[PBEsol] full-Heusler Ga2IrLi, (110) surface, t_film = 6.4 Å: surface energy = 1.16 J/m2
[LDA] CuSb2GaSe5 (space group P3m1), sheet, 2 layers (remark: doubtful): work function = 4.85 eV
[SCAN] SnGeS4, sheet: electron affinity = 5.54 eV
[PBE] cubic AlP, zinc atom occupying an aluminum lattice site, site fraction 1/27: lattice constant a = 5.506 Å, mean distance from the doped site to its 4 nearest neighbours = 2.388 Å, change in volume per atom = -0.040 %
[PBE+D3(BJ)] CrWS2Se2 (space group No. 156), -2% biaxial strain in the (0001) plane: lattice constant a = 3.097 Å, lattice constant c = 12.41 Å
[vdW-DF-C09] ordered PtS1.5Te0.5 (space group No. 156), neutral sulfur-on-tellurium antisite, 24-atom host supercell: density of states within about 0.4 eV of the Fermi level = 0.229 states/eV per atom
[PET-OMAD-S+D3(BJ) (machine-learned potential)] TaNb2P3 (space group C2): shear modulus (Hill average) = 106.2 GPa, Young's modulus (Hill average) = 270.8 GPa, Poisson's ratio (Hill average) = 0.275
[vdW-DF-cx] SnZrSe4 (space group No. 10), atomically thin sheet, 1L nanosheet (remark: doubtful: it includes the strain energy of another functional's geometry): formation energy = -0.72 eV/atom
[PBEsol] Al4PN3, atomically thin sheet (remark: doubtful): formation energy = -0.50 eV/atom
[r2SCAN] NiCoSi2 (space group No. 25), (110) surface, t_film = 8.7 Å: density of states within about 0.2 eV of the Fermi level = 0.527 states/eV per atom
[r2SCAN] ordered Hf0.5Ti0.5Si (space group No. 31), (100) surface, t_film = 9.2 Å: density of states within about 0.2 eV of the Fermi level = 0.415 states/eV per atom
[LDA] wurtzite-derived MgGeN2, (100) surface, t_film = 5.5 Å: theoretical band gap = 1.52 eV [observed: MgGeN2 (Pna21): band gap 4.28 eV (film, optical transmittance)]
[PBE] LiH2N (space group No. 70): lattice constant a = 6.822 Å, lattice constant b = 7.327 Å, lattice constant c = 10.53 Å
[PBEsol] zinc blende BAs, (110) surface, t_film = 20.4 Å: ionization potential = 5.10 eV
[PBEsol] PdFe (space group No. 166), (11-20) surface, t_film = 8.0 Å: work function = 4.57 eV
[PBE] Sc2Ni2Sn (space group P4/mbm), (100) surface, 3.6 Å film: surface energy = 1.41 J/m2
[PET-OMat-S (machine-learned potential)] GeSiN2O (space group No. 4), (100) surface, t_film = 14.5 Å: surface energy = 1.67 J/m2
[AM05] Ga3InAl2As6 (space group No. 157) (remark: doubtful: it includes the strain energy of another functional's geometry): formation energy = -0.34 eV/atom
[MACE-MPA-0 (machine-learned potential)] NiZn2Pt3 (space group No. 12): bulk modulus = 184 GPa
[LDA] ZnPtZr4 (space group No. 12): formation energy = -0.46 eV/atom
[PBEsol] ZrOS (space group No. 198): volume = 15.2 Å³/atom [observed: volume 15.40 Å³/atom (diffraction)]
[PBE+D3(BJ)] ordered InP0.5Sb0.5 (space group No. 160), carbon atom occupying a phosphorus lattice site, C doping level: 14.3%: density of states within about 0.4 eV of the Fermi level = 0.139 states/eV per atom
[PBE] TaNbN (space group Cm): lattice constant a = 5.313 Å, lattice constant b = 9.203 Å, lattice constant c = 4.974 Å
[LDA] rock salt TiN: density of states within about 0.2 eV of the Fermi level = 0.387 states/eV per atom, mean Fermi velocity = 7.545 10⁵ m/s